Calculated properties

compound; symmetry; functional; remark; result; expt.
Rb₄Ge(P₂Se₆)₂; Pca2₁; B3LYP; it relaxed far from the starting structure; "unit cell dimension a 15.214 Å; b-axis length 7.974 Å; length of lattice vector c 25.373 Å"; a = 14.188, b = 7.357, c = 24.291 Å (293 K, diffraction, on the paper's own axes)
Cs₂CO₃; P2₁/c; PBE+D3; -; "unit cell dimension a 6.194 Å; b-axis length 10.451 Å; length of lattice vector c 8.031 Å; crystallographic angle β 96.39 degrees"; -
LiCu₃TiS₄; P-43m; r2SCANh; -; unit cell dimension a 5.477 Å; a = 5.506 Å (single crystal, 293 K, single-crystal X-ray diffraction)
Ca4GdO(BO3)3; Cm; r2SCAN0; -; "unit cell dimension a 8.050 Å; b-axis length 15.941 Å; length of lattice vector c 3.545 Å; crystallographic angle β 101.35 degrees"; a = 8.105, b = 16.032, c = 3.56 Å (295 K, powder XRD, on the paper's own axes)
tetragonal Heusler Rh₂FeSn; -; r2SCAN; -; "unit cell dimension a 4.133 Å; length of lattice vector c 7.002 Å"; a = 4.15, c = 6.91 Å
MnBr2; P-3m1; HSE06; -; "unit cell dimension a 3.888 Å; length of lattice vector c 7.186 Å"; a = 3.868 Å (CdI2 type)
pyrochlore Sn₂Ta₂O₇; -; rev-vdW-DF2; -; unit cell dimension a 10.668 Å; a = 10.48 Å (diffraction)
rhombohedral V₂O₃; -; BEEF-vdW; -; "unit cell dimension a 4.952 Å; length of lattice vector c 14.277 Å"; a = 4.952, c = 14.005 Å (corundum, 298 K)